Computed values

compound	symmetry	system	theory	volume [Å³ per atom]	lab value
In7PAs6	R3m	pressurized to 8 GPa	PBEsol	24.9	-
A15 Nb3Au	-	-	OFR2	17.4	volume = 17.56 Å³/atom (diffraction)
YSc2InN	P4/mmm	-	MS-B86bl	19.6	-
Ba3SrTaNbSe9	P3m1	-	MACE-MPA-0 (machine-learned potential)	31.9	-
CsVBr6	C2/m	-	r2SCAN	36.1	-
Ag7Sn	Fm-3m	-	SevenNet-0 (machine-learned potential)	18.8	-
GaInAl2O6	P-3m1	-	PBEsol	10.2	-
TaPt	Pmma	-	OFR2	16.0	-
CaO2	I41/amd	-	PET-MAD-S 1.6 (machine-learned potential)	17.1	-
magnesium boron nitride	P4/mmm	pressurized to 16 GPa	r2SCAN	9.6	Mg3BN3 (P63/mmc) at ambient pressure: volume = 12.46 Å³/atom (diffraction)
CoPt2Cu	C2/m	-	EAM (force field)	12.9	-
CoPt8	I4/mmm	+0.75% biaxial strain in the (001) plane	MEAM (force field)	14.8	-
Cd3SnTe4	I-42m	-	LDA	35.1	-
HgPbS2	P-4m2	at 1.5 GPa	LDA	28.0	-
Pd2AuCu	P4/mmm	-	r2SCAN	14.8	-
Cs4RbAgO2Te	P4/mmm	-	r2SCAN	38.2	-